DFT (r2SCAN) gives Cs₂PdCl₄F (Cmmm) a mean atomic volume of 31.3 A^3/atom.
r²SCAN+rVV10 gives the barium bismuth antimonide BaBiSb₂ (P4/mmm) a mean atomic volume of 31.4 A^3/atom.
DFT (r2SCAN) predicts that Sn₂PoTe (P4/mmm) has a mean atomic volume of 33.5 A^3/atom.
DFT (r2SCAN) gives zirconium vanadate (R-3m) a mean atomic volume of 19.8 A^3/atom.
DFT (r2SCAN) gives intermetallic Mn₂RuRh (Fm-3m) a mean atomic volume of 13.6 A^3/atom.
r²SCAN+rVV10 predicts that HfBCl (Cmcm) has a mean atomic volume of 16.4 A^3/atom.
r²SCAN+rVV10 gives KNaSn (P63/mmc) a mean atomic volume of 31.1 A^3/atom.
DFT (r2SCAN) predicts that CaAl2O4 (P21/c) has a mean atomic volume of 12.5 A^3/atom. As measured, it has a volume of 12.76 Å³/atom (diffraction).